* SnSb2Te4 (space group R-3m), 2D sheet, 1 layer: rev-vdW-DF2 mean nearest-neighbour distance 3.070 angstrom, out-of-plane distance between the outermost atoms 11.15 angstrom, lattice parameter a 4.338 angstrom
* SnTiSrBaO6 (space group F-43m): RPBE (remark: doubtful) hole effective mass (harmonic mean over directions) 1.129 m_e
* palladium nickel gallium arsenide PdNiGaAs (space group Pmn21), (010) surface plane, 11.3 Å film: r2SCAN+rVV10 E_surf 1.61 J/m²
* silver hafnium tungsten sulfide Ag2HfWS6 (space group R3), neutral Hf_Ag defect (6-fold site), 30-atom cell, from the pure elements: LDA (remark: doubtful: it includes the strain energy of another functional's geometry) defect formation energy -4.38 eV
* α-mercuric iodide: PBE+D3(BJ) volume per atom 40.1 Å^3/atom [observed: volume = 39.46 Å³/atom (diffraction)]
* strontium manganese arsenide SrMn2As2 (space group P-3m1), Ge_As defect, 1 in 12: r2SCAN (remark: not the ground state; doubtful: it includes the strain energy of another functional's geometry) substitution energy E_sub 1.06 eV
* CdSnO3 (cadmium metastannate) (space group R32): HSE06 calculated largest energy gap near the Fermi level 2.064 eV, calculated occupied-unoccupied gap 2.064 eV [observed: CdSnO3 (perovskite): band gap = 3.0 eV]
* Be-Mn compound Be3Mn (space group Pm-3m), (111) surface plane, 7.4 Å film: LDA calculated energy gap 0.00 eV